When hcp Co [P63/mmc] is calculated with r2SCAN, the magnetic moment is 1.8 μB per atom. When Co (P63/mmc) is measured, the saturation moment per atom is 1.72 μB (single crystal, Magnetization curves down to 2.4 K). We ran r2SCAN on LiTiFeGa [F4̄3m] and found that its largest atomic moment is 2.41 μB, its magnetisation is 0.28 T and its size of the spin polarisation at Fermi level is 1 %. We ran r2SCAN+U on erbium manganite [Pnma] and found that its density is 8.07 g/cm³ and its energy above competing phases is 20 meV/atom. Experiment gives ErMnO3 (hexagonal, P63cm) a density of 7.282 g/cm³ (X-ray diffraction). When the Be₄As₂S (116) surface [P4₂/nmc] is calculated with r2SCAN+rVV10, the ionization energy is 5.2 eV. When skutterudite cobalt triarsenide is calculated with r2SCAN, the volume is 17 Å³ per atom. Measurements on CoAs3 (Im-3) find a volume of 17.20 Å³/atom (diffraction). We ran r2SCAN+rVV10 on AlGe₅Bi₂ [P1] and found that its computed band gap is 0.0 eV. When FeAlGe₂ [R3̄m] is calculated with r2SCAN (remark: the magnetic order is undecided), the magnetic moment is 0.5 μB per atom. When the WRe₂Os₂C₂ (101̄0) surface [P6₃/mmc] is calculated with r2SCAN, the work function is 5.1 eV. We ran r2SCAN+U+rVV10 fit to orders on MnBr2 [P-3m1] (transition: Curie) and found that its mean-field Curie temperature by the fit to orders is 70 K, its Curie-Weiss temperature by the fit to orders is -33 K, its magnon bandwidth by the fit to orders is 18 meV and its spin-wave stiffness by the fit to orders is 10 meV Å². In the lab, MnBr2 (phase not stated) shows a Curie-Weiss temperature of -2 K (70 to 180 K). We ran r2SCAN on Sc₄BN₅ [P2₁] and found that its formation energy is -2.0 eV per atom. We ran r2SCAN on CoPb [P6/mmm] and found that its volume is 19 Å³ per atom. When BaTiAs₂ [I4̄m2] is calculated with r2SCAN, the magnetic moment is 0.0 μB per atom. We ran r2SCAN on TlCoO₂ [Cmc2₁] and found that its density is 6.74 g/cm³, its energy above competing phases is 99 meV/atom and its cohesive energy is 4.11 eV/atom. When RhVO4 [Pnc2] is calculated with r2SCAN, the density is 6.01 g/cm³ and the cohesive energy is 5.42 eV/atom. When KCrSe₂ [Fd3̄m] is calculated with r2SCAN+rVV10, the density is 4.53 g/cm³, the energy above competing phases is 82 meV/atom and the cohesive energy is 3.57 eV/atom. We ran r2SCAN on Co₂NiPt [P4/mmm] and found that its formation energy is -0.1 eV per atom. When NbPTe₃Se [P1̄] is calculated with r2SCAN+rVV10, the volume is 29 Å³ per atom. When BaMgO₂ [P3₁21] is calculated with r2SCAN+rVV10, the magnetic moment is 0.0 μB per atom. When NbO(SeO₃)F [C2/c] is calculated with r2SCAN+rVV10, the formation energy is -2.1 eV per atom. We ran r2SCAN+rVV10 on Sn₈SeS₇ [R3] and found that its magnetic moment is 0.0 μB per atom. When bcc chromium is calculated with r2SCAN, the shear modulus is 122 GPa and the Young's modulus is 266 GPa. Experiment gives it a shear modulus of 115 GPa (293 K, isotropic aggregate) and a Young's modulus of 279.1 GPa (isotropic). We ran HSE06 on LiMnGaF₆ [P321] and found that its largest atomic moment is 4.27 μB, its magnetisation is 0.19 T and its lead of parallel spins over the best other order is 0.0 meV per magnetic atom. When the (11-20) surface of AgCdTeI [P3m1] is calculated with r2SCAN+rVV10, the surface energy is 0.3 J/m². When TiCo2Be [R-3m] is calculated with r2SCAN+DMFT at 600 K with a fixed double counting, paramagnetic, the paramagnet's gap by DMFT is 0.0 eV, the mass enhancement by DMFT is 1.34, the electronic heat capacity coefficient γ by DMFT, per formula unit is 10.9 mJ/(mol K²), the largest instantaneous local moment along one axis by DMFT is 1.62 μB and the paramagnet's largest lasting local moment along one axis by DMFT is 0.21 μB. We ran r2SCAN on Ca₅GeP₂ [P2₁/c] and found that its magnetic moment is 0.0 μB per atom. We ran r2SCAN+rVV10 on the BiInO₂ (101̄1) surface [P6₃/mmc] and found that its work function is 4.5 eV. When ScRhIr₅SnB [Imm2] is calculated with r2SCAN, the computed band gap is 0.0 eV. When the Ba₂PaVO₆ (001) surface [Fm3̄m] is calculated with r2SCAN (remark: may be polar), the surface energy is 1.1 J/m². When AgCuFe₂Te₄ [I4̄] is calculated with r2SCAN+rVV10, the magnetic moment is 0.0 μB per atom. We ran PBEsol on Ba₂CoN [I4/mcm] and found that its shear modulus is 24 GPa and its Young's modulus is 62 GPa. When Zn₂TiTe₄ [I4̄] is calculated with r2SCAN+rVV10, the formation energy is -0.5 eV per atom. When BaCaZr₂O₆ [Imm2] is calculated with r2SCAN, the volume is 14 Å³ per atom.